Ti5Zn4B10 [P3m1]; DFT (PBE); average volume per atom: 10.3 Å³ per atom
GaInO4Zn [R3m]; r2SCAN+rVV10; average volume per atom: 11.6 Å³ per atom
KO6V3 [P-1]; r2SCAN+U; average volume per atom: 14.3 Å³ per atom
B4La2Ni5 [C2/m]; DFT (PBE); average volume per atom: 12.8 Å³ per atom [experiment: volume = 12.73 Å³/atom (diffraction)]
OPb [Pnma]; r2SCAN+rVV10; average volume per atom: 18.8 Å³ per atom [experiment: OPb (P4/nmm): volume = 19.88 Å³/atom (300 K, diffraction)]
GeO6SnSr2 [R-3]; DFT (r2SCAN); average volume per atom: 12.1 Å³ per atom
B3V2 [Cmcm], ISPIN = 1; DFT (r2SCAN); average volume per atom: 8.2 Å³ per atom [experiment: B3V2 (Cmcm): volume = 8.41 Å³/atom (diffraction)]
AgF6FeLi [P42nm]; r2SCANh; average volume per atom: 12.0 Å³ per atom
BrCo2Cs3O5 [P3m1]; r2SCAN+U; average volume per atom: 23.3 Å³ per atom
Mn2PtBe2 [Cmmm]; r2SCAN+rVV10; average volume per atom: 11.8 Å³ per atom
Br9Mo2Rb3 [R3m]; r2SCAN+rVV10; average volume per atom: 30.9 Å³ per atom [experiment: Br9Mo2Rb3 (P63/mmc): volume = 31.38 Å³/atom (diffraction)]
Cs3Cu2O3 [I4/mmm]; DFT (r2SCAN); average volume per atom: 25.4 Å³ per atom
NaO2S [P2/c]; r2SCAN+rVV10; average volume per atom: 14.3 Å³ per atom [experiment: volume = 15.05 Å³/atom (diffraction)]
CO3Rb2 [P63/mcm]; DFT (PBE); average volume per atom: 18.0 Å³ per atom [experiment: CO3Rb2 (P21/c): volume = 17.97 Å³/atom (diffraction)]
BrIPt [P21/c]; r2SCAN+D4; average volume per atom: 30.2 Å³ per atom
Ni3Sn-type InSc3; DFT (r2SCAN); average volume per atom: 23.1 Å³ per atom [experiment: volume = 23.13 Å³/atom (diffraction)]